Within DFT (LDA), rhombohedral graphite (carbon) (started as R-3m (form 1)) is found to have a single-crystal elastic constant C44 of 6.17 GPa and a VRH Poisson's ratio of 0.212. Experiment gives C (diamond, Fd-3m) a Poisson's ratio of 0.07 (indenter).

CuMgP (space group Pnma) was studied in PET-MAD-S 1.6 (machine-learned potential), where its V/N equals 15 Å³/atom.

Within revPBE, C7Sn (space group P-43m) (on the lattice of GeC7) is found to have a hole conductivity effective mass (directional harmonic mean) of 0.375 mₑ.

Within DFT (LDA), CoCdSb2S2 (space group Pm) (-3% biaxial strain in the (001) plane) is found to have a longest Cd–X distance (X = first-shell neighbor) of 2.860 angstrom and a relative change in the (001) interplanar spacing of 2.611 %.

Within Stillinger-Weber (force field), Zn2HgSTe2 (space group P3m1) is found to have a bulk modulus of 68 GPa.

Within non-SCC DFTB (tight binding), α-quartz silica (+1.2% biaxial strain in the (0001) plane) is found to have a strain energy E_s of 0.837 meV per atom and a ⟨σ_∥⟩ (tension positive) of 0.878 GPa.

Within MACE-MPA-0+D3(BJ) (machine-learned potential), Bi2GaLaO6 (space group R3) is found to have a lowest Γ-point phonon frequency excluding acoustic modes (imaginary reported as negative) of 96.64 1/cm.

L12 PbPt3 was studied in DFT-r2SCAN, where its density of states within about 0.2 eV of the Fermi energy equals 0.262 states/eV per atom and its Fermi velocity averaged over the Fermi surface equals 3.131 10⁵ m/s.

GdNi5 (space group P6/mmm) was studied in LDA+U, where its magnetic moment equals 1.0 μ_B/atom. In the lab, it shows a saturation moment per atom of 1.13 μB (CaCu5 type, saturation moment per rare earth ion, Ni non-magnetic).

Within SevenNet-l3i5+D3(BJ) (machine-learned potential), Al2InN4Sc (space group Pm) is found to have a V/N of 12 Å³/atom.

Al2LaO6Y (space group R32) was studied in revPBE, where its V/N equals 11 Å³/atom.

Within r2SCAN+SOC, AuInLi2 (space group F-43m) (at 5 GPa) (remark: without LO-TO splitting) is found to have a highest phonon wavenumber at q = 0 (without LO–TO splitting) of 386 1/cm.

HfTi3Si8 (space group C222) was studied in PET-MAD-S 1.6 (machine-learned potential), where its formation enthalpy equals -0.5 eV atom⁻¹.

C4Ni4Tm (space group P4_2/n) was studied in DFT-PBE, where its formation enthalpy equals 0.1 eV atom⁻¹.

Within PBE+D3(BJ), MoSSe (space group P3m1) is found to have a computed band-gap energy of 0.5 eV. Experimentally, MoSSe (P3m1) has an optical gap of 1.68 eV (film, 1 layer, photoluminescence).

Within RPBE, Cd2SSe (space group P3m1) (P3m1 order with 33% unlike pairs) is found to have a formation enthalpy of -0.6 eV atom⁻¹.

Be3MgO4 (space group I-42m) (-1.5% biaxial strain in the (100) plane) was studied in MACE-MPA-0 (machine-learned potential), where its V/N equals 8 Å³/atom.

Within DFT (LDA), a sheet of HfPtSe2Te2 (+1.5% biaxial strain in its plane) (remark: doubtful) is found to have an IP of 5.1 eV.

MgGeSi (space group R3m) was studied in DFT-PBE, where its theoretical density equals 3.395 g/cm³, its mean nearest-neighbour distance equals 2.609 angstrom, its a equals 3.848 angstrom, its lattice parameter c equals 14.30 angstrom and its mean distance between the magnesium site and the 8 closest atoms equals 2.894 angstrom.

tetragonal perovskite strontium zirconate was studied in DFT-r2SCAN, where its computed band-gap energy equals 4.2 eV.

Within PET-OMat-S (machine-learned potential), Ga2Th (space group P6/mmm) (+0.75% biaxial strain in the (0001) plane) is found to have a lowest Γ-point phonon frequency excluding acoustic modes (imaginary reported as negative) of 46.16 1/cm.

Within DFT-PBE, InGa2As2Sb (space group P3m1) is found to have an a of 4.270 angstrom, a lattice parameter c of 10.59 angstrom, a theoretical density of 5.222 g/cm³ and a mean nearest-neighbour distance of 2.584 angstrom.

AlGaSb2 (space group C2/m) (+2% biaxial strain in the (001) plane) was studied in DFT-r2SCAN, where its ⟨σ_∥⟩ (tension positive) equals 2.491 GPa.

Ag2Bi2SSe3 (space group Imm2) was studied in DFT-PBE, where its V/N equals 25 Å³/atom.

FeGeSi (space group Fmmm) was studied in DFT-PBEsol, where its magnetic moment equals 0.0 μ_B/atom.

defect chalcopyrite Al2HgSe4 (+1.5% biaxial strain in the (110) plane) was studied in DFT-PBEsol, where its V/N equals 26 Å³/atom. As measured, unstrained Al2HgSe4 (I-4) has a volume of 24.99 Å³/atom (diffraction).

BiCuO2 (space group Immm) (-1.5% biaxial strain in the (010) plane) was studied in LAK, where its hole conductivity effective mass (directional harmonic mean) equals 1.508 mₑ, its strain energy E_s equals 5.223 meV per atom and its ⟨σ_∥⟩ (tension positive) equals -2.786 GPa.

An ultrathin sheet of S3SeW2 (+1% biaxial strain in its plane) was studied in DFT-PBE, where its computed direct band gap equals 1.627 eV.

Within DFT-PBE, wurtzite gallium phosphide (remark: doubtful: it includes the strain energy of another functional's geometry) is found to have an energy relative to zinc blende of 11.30 meV per atom.

MoO8TaV (space group Cm) was studied in DFT-PBEsol, where its hole conductivity effective mass (directional harmonic mean) equals 2.267 mₑ.

low clinoenstatite magnesium metasilicate was studied in DFT-PBEsol, where its a equals 9.398 angstrom, its b equals 8.819 angstrom, its lattice parameter c equals 5.175 angstrom, its theoretical density equals 3.197 g/cm³, its mean nearest-neighbour distance equals 1.701 angstrom and its β (conventional cell) equals 103.5 °. Experiment gives it a = 9.604, b = 8.81, c = 5.175 Å (293 K, powder X-ray diffraction, on the paper's own axes) and a density of 3.21 g/cm³ (clinoenstatite).

An ultrathin sheet of SSeSn2 was studied in rev-vdW-DF2, where its computed direct band gap equals 1.125 eV.